Simulation summary

1. CuFeSe2 [P-42m]: optB86b-vdW spin moment of Fe 2.67 μB
2. delafossite copper(I) ferrite [R-3m, No. 166]: PBE+U spin moment of Fe 3.89 μB [measured: ordered moment = 4.4 μB (delafosite, for Fe)]
3. BaFe2Se3 [Pnma, No. 62]: r²SCAN+D3 spin moment of Fe 3.18 μB [measured: ordered moment = 2.8 μB (orthorhombic Pnma, powder, for Fe, neutron scattering)]
4. orthorhombic LuFeO3 [Pnma, No. 62]: PBE+U spin moment of Fe 3.83 μB [measured: LuFeO3 (P63cm): ordered moment = 2.84 μB (for Fe, 6 K, neutron diffraction)]
5. beta-iron monoboride [Pnma, No. 62]: rev-vdW-DF2 spin moment of Fe 1.18 μB [measured: ordered moment = 1.1 μB (for Fe, 4 K, magnetisation)]
6. hexagonal iron monogermanide: rev-vdW-DF2 spin moment of Fe 1.46 μB [measured: ordered moment = 1.67 μB (hexagonal, for Fe, 4.2 K)]
7. siderite (iron(II) carbonate) [R-3c, No. 167]: LDA spin moment of Fe 3.23 μB [measured: ordered moment = 5 μB (calcite type, for Fe, neutron diffraction)]
8. Fe2As [P4/nmm]: optB86b-vdW spin moment of Fe 2.13 μB [measured: ordered moment = 2.05 μB (for Fe, 290 K, Fe II site)]